Calculated properties

Within DFT-PBEsol, strontium vanadium manganese oxide (Sr3VMnO8) in R3m, #160 (+1% (0001) biaxial strain) is found to have an out-of-plane strain ε⊥ for the (0001) orientation of -0.649 %.
Within DFT-r2SCAN, tungsten phosphide (WP) in P6_3/mmc, #194 is found to have a ΔEf of -0.33 eV atom⁻¹.
SnSiC2 in R3m was studied in DFT-PBE, where its conduction-band effective mass equals 0.32 m0.
Cd7Se2Te5 in R3m was studied in DFT-PBE, where its density ρ equals 5.464 g/cm3, its mean nearest-neighbour distance equals 2.786 angstrom, its a-axis length equals 4.600 angstrom, its unit-cell parameter c equals 78.75 angstrom and its mean distance between the cadmium site and the 4 closest atoms equals 2.817 angstrom.
the Pt-Ni-Cu-Al compound Pt2NiCuAl5 in P3m1, #156 (under uniaxial strain of +0.75% in the [0001] direction) was studied in DFT-PBEsol (remark: doubtful), where its E_strained − E_unstrained equals 0.106 meV atom⁻¹.
Within SCAN, nickel germanide (NiGe) in F-43m, #216 (remark: doubtful: it includes the strain energy of another functional's geometry) is found to have a ΔEf of 0.30 eV atom⁻¹.
Al3AsSb2 in I-4m2, #119 was studied in DFT-PBEsol (remark: doubtful), where its ε∞ (isotropic average) equals 11.63.
lithium gold sulfide (LiAuS2) in P1, #1 was studied in HSE06@PBE, where its calculated band gap equals 0.89 eV.
Within PW91, strontium niobium titanium oxide (Sr2NbTiO6) in I4/m, #87 is found to have a DOS near EF (about ±0.2 eV) of 0.213 states/eV per atom.
silver copper oxide (AgCuO) in Cmme, #67 was studied in DFT-HSE06 (remark: doubtful: the step to a band edge, which was taken from another method's bands, may not hold here), where its calculated band gap equals 1.57 eV.
Within DFT (LDA), the Pt-Ag-Rh-Al compound PtAgRhAl in Pmmm, #47 is found to have a ΔEf of -0.42 eV atom⁻¹.
tetragonal barium titanate in P4mm, #99 (external pressure of 8 GPa) was studied in SCAN, where its mean atomic volume equals 12.3 Å^3/atom. When BaTiO3 (P4mm) at ambient pressure is measured, the volume is 12.86 Å³/atom (diffraction).